Q: What does r2SCAN give for orthorhombic Ta3Ti3WIr5 in Cmm2?
A: The volume is 16 Å3/atom.

Q: What does PBEsol give for trigonal diiron silicide in P-3m1 ((0001) in-plane biaxial strain of -0.5%)?
A: The volume is 10 Å3/atom.

Q: What does PBEsol give for rhombohedral KNdO2 in R-3m ((10-10) in-plane biaxial strain of +1.5%)?
A: The volume is 17 Å3/atom.

Q: What does PET-OMat-S (machine-learned potential) give for cubic ErAuCu4 in F-43m?
A: The volume is 15 Å3/atom.

Q: What does r2SCAN give for YLuGe2O7 in C2?
A: The volume is 14 Å3/atom.

Task: estimate the B1WC result for Ca4AsSe2Cl in I4/mmm.
Answer: volume 25 Å3/atom

Q: What does PBEsol give for orthorhombic CaSiOSe2 in P2_12_12_1?
A: The volume is 21 Å3/atom.

Q: What does PBEsol give for Bi3SbSe3 in P21/m?
A: The volume is 31 Å3/atom.

Q: What does r2SCAN+D3(BJ) give for Br in C2/m (at 6 GPa)?
A: The volume is 26 Å3/atom.
Experimentally, Br (Cmce) at ambient pressure has a volume of 33.99 Å³/atom (250 K, diffraction).

Q: What does PBEsol give for orthorhombic Ag2CdSnSe4 in Fmm2?
A: The volume is 27 Å3/atom.

Q: What does PBEsol give for orthorhombic PbHg3STe3 in Pmm2?
A: The volume is 35 Å3/atom.

Task: estimate the TPSS result for cubic Cs2LiFeCl6 in Fm-3m (remark: not the ground state).
Answer: volume 27 Å3/atom

Q: What does PET-OMat-S+D3(BJ) (machine-learned potential) give for trigonal Hf3ZrS7Se in P3m1?
A: The volume is 22 Å3/atom.

Task: estimate the r2SCAN+D3(BJ)-ATM result for CuAgIrBr6 in R3.
Answer: volume 25 Å3/atom

Q: What does rev-vdW-DF2 give for Pb3SiC6 in R3m?
A: The volume is 15 Å3/atom.

Task: estimate the PBEsol result for trigonal NaLiZnS2 in P3m1 ((0001) in-plane biaxial strain of +0.75%).
Answer: volume 18 Å3/atom